First-principles data

Crystal & Symmetry & System & Functional & Remark & Average volume per atom [Å^3/atom] & observed \\
\hline
orthorhombic MnPd$_{2}$ & Pnma, No. 62 & - & PBEsol & - & 14 & - \\
tetragonal HfO$_{6}$Sr$_{2}$Zr & P4/mmm, No. 123 & under 8 GPa pressure & PBEsol & - & 13 & - \\
trigonal Mo$_{2}$Nb$_{2}$S$_{7}$Se & P3m1, No. 156 & - & PBE+D3(BJ) & - & 18 & - \\
NbW2MoS8 & Pmm2 & - & PBE+D3(BJ) & - & 18 & - \\
trigonal SeTeZn$_{2}$ & P3m1, No. 156 & - & PBEsol+U & - & 24 & - \\
orthorhombic InN$_{6}$Sc$_{4}$Y & Amm2, No. 38 & (001) in-plane biaxial strain of -1.2% & PBEsol & - & 14 & - \\
ZnPb3O4 & I4mm & - & MACE-MPA-0+D3(BJ) (machine-learned potential) & - & 19 & - \\
tetragonal BFe$_{2}$GeMn & I4/mcm, No. 140 & - & PBE & - & 11 & - \\
orthorhombic O$_{4}$TiZr & Pmn2$_{1}$, No. 31 & (010) in-plane biaxial strain of +1.6% & rigid-ion Morse (force field) & - & 20 & - \\
orthorhombic Cs$_{2}$FeMnS$_{4}$ & Imm2, No. 44 & - & PET-OMat-S (machine-learned potential) & not the ground state & 30 & - \\
SiC & I-4m2 & - & r²SCAN & - & 11 & SiC (R3m): volume 10.33 Å³/atom (diffraction) \\
rhombohedral AlBSb$_{2}$ & R3m, No. 160 & - & PBE & - & 25 & - \\